CMoW (No. 160) | WC | density of states within about 0.2 eV of the Fermi energy: 0.497 states/eV per atom | average Fermi velocity: 5.744 10⁵ m/s
C₃Sb₄ (No. 166) | PET-OMAD-S (machine-learned potential) | wavenumber of the lowest-lying optical phonon at the Brillouin zone centre (negative if imaginary): -486.2 cm⁻¹
L12 Ni₃Si, +1.6% strain applied along the [111] axis | r²SCAN (remark: without LO-TO splitting) | top zone-centre optical mode: 337 cm⁻¹
CsCl-type AlNi, pressure: 5 GPa | r²SCAN | volume: 11 Å³ per atom; vs measured: AlNi (Pm-3m) at ambient pressure: volume = 11.96 Å³/atom (diffraction)
FLi, (111) plane strained biaxially by -1% | WC | volume: 8 Å³ per atom; vs measured: unstrained FLi (Fm-3m): volume = 8.17 Å³/atom (diffraction)
LaN₂ (No. 225) | r²SCAN (remark: doubtful) | formation energy: 0.4 eV atom⁻¹
AlB2-type B₂Ta (No. 191), pressure: 8 GPa | r²SCAN | ρ(300 K): 10 micro-ohm cm; vs measured: B2Ta (P6/mmm) at ambient pressure: resistivity = 14 μΩ cm (298 K, probably sintered sample)
AgGa₂Ti (No. 119) | PBE | volume: 17 Å³ per atom